Calculated properties

r2SCAN gives PbHfO3 in Pm-3m (on the lattice of PbTiO3) a harmonic mean of the directional hole effective masses of 0.418 m_e.

PBE gives Pb3Ti2SnO9 in No. 99 ((001)-plane biaxial strain: +0.75%) (remark: doubtful: it includes the strain energy of another functional's geometry) an E_strained − E_unstrained of 1.343 meV per atom.

SevenNet-0 (machine-learned potential) gives CuNi6Al in No. 123 a ΔE_f of -0.21 eV atom⁻¹.

PBEsol predicts that Sr2YTaO6 in No. 38 has a cell volume per atom of 14.9 Å³ per atom. In experiments on Sr2YTaO6 (P21/c), the volume is 14.04 Å³/atom (293 K, diffraction).